{"formula": "zinc-blende GaAs", "sg": "F-43m", "case": "+3.6% uniaxial strain along [111], other dimensions held", "xc": "r²SCAN", "lowest ω_opt(Γ) (< 0 if imaginary) [cm⁻¹]": 245.2}
{"formula": "Zn5SSe4", "sg": "I-4m2", "xc": "PBEsol", "lowest ω_opt(Γ) (< 0 if imaginary) [cm⁻¹]": 53.28, "ε_∞ (isotropic average)": 7.142, "Tr(κ_L)/3 at room temperature [W/mK]": 14.48, "in-plane (⊥ c) lattice thermal conductivity at room temperature [W/mK]": 16.05, "average κ_L at room temperature (isotopically pure) [W/mK]": 15.05, "direction-averaged n(0)": 2.672}
{"formula": "Cs2PdF6", "sg": "P-3m1", "case": "external pressure of 5 GPa", "xc": "r²SCAN", "lowest ω_opt(Γ) (< 0 if imaginary) [cm⁻¹]": 81.05, "ε_∞ (isotropic average)": 2.822, "direction-averaged n(0)": 1.680, "extraordinary minus ordinary refractive index": -0.030}
{"formula": "CaZrO3", "sg": "Pm-3m", "case": "on the lattice of CaGeO3", "xc": "rigid-ion Morse (force field)", "lowest ω_opt(Γ) (< 0 if imaginary) [cm⁻¹]": -206.6}
{"formula": "TaPd", "sg": "P4/nmm", "case": "uniaxially strained by -0.8% along [100]", "xc": "r²SCAN", "lowest ω_opt(Γ) (< 0 if imaginary) [cm⁻¹]": 132.3}
{"formula": "C15 NbCr2", "sg": "Fd-3m", "case": "+1.5% biaxial strain in (001), no Poisson relaxation", "xc": "HISS", "lowest ω_opt(Γ) (< 0 if imaginary) [cm⁻¹]": 187.0}
{"formula": "Al2RuCu", "sg": "Fm-3m", "case": "with the lattice vectors of Ti2RuCu", "xc": "r²SCAN", "lowest ω_opt(Γ) (< 0 if imaginary) [cm⁻¹]": 119.3, "electron-phonon coupling parameter": 0.443, "electronic mean free path ℓ at room temperature [nm]": 7.449}
{"formula": "TiO2-II", "sg": "Pbcn", "case": "+2.4% uniaxial strain along [010]", "xc": "PBEsol", "lowest ω_opt(Γ) (< 0 if imaginary) [cm⁻¹]": 143.6, "ε_∞ (isotropic average)": 7.357, "direction-averaged n(0)": 2.712, "expt.": "unstrained TiO2 (phase not stated): refractive index 2.7 (at 632 nm, 298 K); unstrained TiO2 (rutile, P42/mnm): electronic permittivity 7.33 (low temperature)"}
{"formula": "ZrIr2Ni", "sg": "P4/mmm", "xc": "PBEsol", "lowest ω_opt(Γ) (< 0 if imaginary) [cm⁻¹]": 138.7, "basal-plane ρ_e-ph at room temperature [uOhm cm]": 11.15, "phonon resistivity ρ_ph parallel to c at room temperature [uOhm cm]": 14.62, "electron-phonon coupling parameter": 0.298, "electronic mean free path ℓ at room temperature [nm]": 8.789}
{"formula": "BeZn4Se3Te2", "sg": "Imm2", "xc": "PET-OMat-S (machine-learned potential)", "lowest ω_opt(Γ) (< 0 if imaginary) [cm⁻¹]": 45.29}
{"formula": "GaGeTe", "sg": "C2/m", "xc": "rVV10", "remark": "doubtful: it relaxed to a cell whose proportions differ from the given one's by over 8%", "lowest ω_opt(Γ) (< 0 if imaginary) [cm⁻¹]": 38.58}
{"formula": "Sn5S2Se3", "sg": "I4/mmm", "xc": "r²SCAN", "lowest ω_opt(Γ) (< 0 if imaginary) [cm⁻¹]": -87.58}
{"formula": "CrB4", "sg": "Immm", "case": "+0.8% uniaxial strain along [100]", "xc": "PBEsol", "lowest ω_opt(Γ) (< 0 if imaginary) [cm⁻¹]": 399.8}
{"formula": "dehydroxylated pyrophyllite (Al2Si4O11)", "sg": "P-1", "xc": "SevenNet-l3i5+D3(BJ) (machine-learned potential)", "lowest ω_opt(Γ) (< 0 if imaginary) [cm⁻¹]": 63.07}
{"formula": "Ga2TaNbO8", "sg": "P2", "xc": "HSEsol+SOC", "lowest ω_opt(Γ) (< 0 if imaginary) [cm⁻¹]": 132.8}
{"formula": "Ni5In", "sg": "C2/m", "xc": "PET-OMat-S (machine-learned potential)", "lowest ω_opt(Γ) (< 0 if imaginary) [cm⁻¹]": 103.3}
{"formula": "Sb4Se3", "sg": "R-3m", "case": "external pressure of 2 GPa", "xc": "r²SCAN+D3(BJ)", "lowest ω_opt(Γ) (< 0 if imaginary) [cm⁻¹]": 34.65}
{"formula": "BiP3O4F4", "sg": "P1", "xc": "HSE06+D3(BJ)", "lowest ω_opt(Γ) (< 0 if imaginary) [cm⁻¹]": 49.77}
{"formula": "TeSe2", "sg": "C2/m", "xc": "optPBE-vdW", "lowest ω_opt(Γ) (< 0 if imaginary) [cm⁻¹]": -69.29}
{"formula": "Cu2Zn3", "sg": "R-3m", "xc": "PBEsol", "lowest ω_opt(Γ) (< 0 if imaginary) [cm⁻¹]": 103.1}
{"formula": "Ca4As2BrI", "sg": "R-3m", "case": "under +4.5% shear between [11-20] and [1-100]", "xc": "r²SCAN", "lowest ω_opt(Γ) (< 0 if imaginary) [cm⁻¹]": 40.02, "ε_∞ (isotropic average)": 5.466, "direction-averaged n(0)": 2.338}
{"formula": "ZnCdTe2", "sg": "Pmc2_1", "xc": "r²SCAN", "lowest ω_opt(Γ) (< 0 if imaginary) [cm⁻¹]": 31.29, "Tr(κ_L)/3 at room temperature [W/mK]": 5.559, "average κ_L at room temperature (isotopically pure) [W/mK]": 5.674, "expt.": "Cd0.5Zn0.5Te (alloy, F-43m): thermal conductivity 2.473 W/(m K) (295 K, photopyroelectric diffusivity and effusivity)"}
{"formula": "Zn2GeSiN4", "sg": "I-4", "xc": "LDA", "lowest ω_opt(Γ) (< 0 if imaginary) [cm⁻¹]": 178.2}
{"formula": "TaNi3", "sg": "Pm-3m", "xc": "r²SCAN", "lowest ω_opt(Γ) (< 0 if imaginary) [cm⁻¹]": 142.0}